DFT results

Q: What does WC give for body-centered cubic Rb (-1.6% isotropic strain within the (001) plane)?
A: The DOS near E_F (about ±0.2 eV) is 0.891 states/eV per atom and the average band velocity magnitude at E_F is 7.334 10⁵ m/s.

Task: estimate the PBE0@PBE result for tetragonal K₂PdCl₄ in P4/mmm.
Answer: computed band gap 3.77 eV
In the lab, it shows an optical gap of 1.83 eV (single crystal, 8 K, optical absorption).

Q: What does AM05 give for purple plague (AuAl₂) in Fm-3m (+1% isotropic strain within the (001) plane)?
A: The volume per atom is 18.3 Å³ per atom.
Experiment gives unstrained AuAl2 (Fm-3m) a volume of 18.00 Å³/atom (diffraction).

Task: estimate the DFT-r2SCAN result for cubic Ba₃MgS₄ in Pm-3m (remark: doubtful: it includes the strain energy of another functional's geometry).
Answer: MgS–BaS mixing energy (Fm-3m endmembers as reference) 241.5 meV atom⁻¹

Task: estimate the DFT-PBEsol result for antifluorite Na₂Se.
Answer: ν_VRH 0.248, speed of sound (longitudinal, polycrystalline) 4.130 km/s, S-wave velocity of the polycrystalline material 2.392 km/s and elastic-constant Debye temperature T_D 266.8 K

Task: estimate the SevenNet-0 (machine-learned potential) result for delta′-NbN in P6₃/mmc (+1% isotropic strain within the (0001) plane).
Answer: energy relative to the unstrained structure 2.599 meV atom⁻¹ and mean in-plane stress σ_∥ (positive = tensile) 3.883 GPa

Task: estimate the DFT-PBEsol result for zinc-blende GaP.
Answer: elastic stiffness c44 66.67 GPa, ν_VRH 0.242, estimated Vickers hardness (empirical correlation) 7.957 GPa, speed of sound (longitudinal, polycrystalline) 6.104 km/s, S-wave velocity of the polycrystalline material 3.561 km/s and elastic-constant Debye temperature T_D 432.4 K
In the lab, it shows a C44 of 70.33 GPa (single crystal, 300 K), a Poisson's ratio of 0.31 (single crystal), a Knoop hardness of 950 kgf/mm² (zinc-blende), a longitudinal speed of sound of 6.32 km/s (298 K), a transverse speed of sound of 3.75 km/s and a Debye temperature of 445 K (cubic, 300 K).

Q: What does DFT-r2SCAN give for trigonal RhCuAl₂ in P3m1?
A: The product of resistivity and electron mean free path in the ab plane is 8.342 10⁻¹⁶ Ω m², the ρ_0 × λ (∥ c) is 9.460 10⁻¹⁶ Ω m², the ν_VRH is 0.325, the speed of sound (longitudinal, polycrystalline) is 5.697 km/s, the S-wave velocity of the polycrystalline material is 2.902 km/s and the elastic-constant Debye temperature T_D is 402.0 K.

Task: estimate the DFT-PBEsol result for hexagonal ZnPt in P-6m2 (fixed LiPt cell) (remark: doubtful).
Answer: intrinsic resistivity at 300 K 4.9 μΩ·cm

Task: estimate the DFT-PBEsol result for wurtzite HgS in P6₃mc.
Answer: theoretical density 7.564 g cm⁻³, average nearest-neighbor distance 2.547 Å, unit-cell edge length a 4.167 Å, c-axis length 6.794 Å and minimum distance from Hg to any other atom 2.547 Å
Experiment gives HgS (trigonal, red, P3121) a density of 8.1 g/cm³ (293 K).

Task: estimate the DFT (LDA) result for C54-TiSi₂ (+0.75% [010] uniaxial strain).
Answer: DOS near E_F (about ±0.2 eV) 0.354 states/eV per atom, energy relative to the unstrained structure 0.734 meV atom⁻¹ and applied uniaxial stress (σ > 0 for tension) 2.387 GPa

Task: estimate the PET-OMAD-S (machine-learned potential) result for 2H-AgInO₂.
Answer: bulk modulus 120 GPa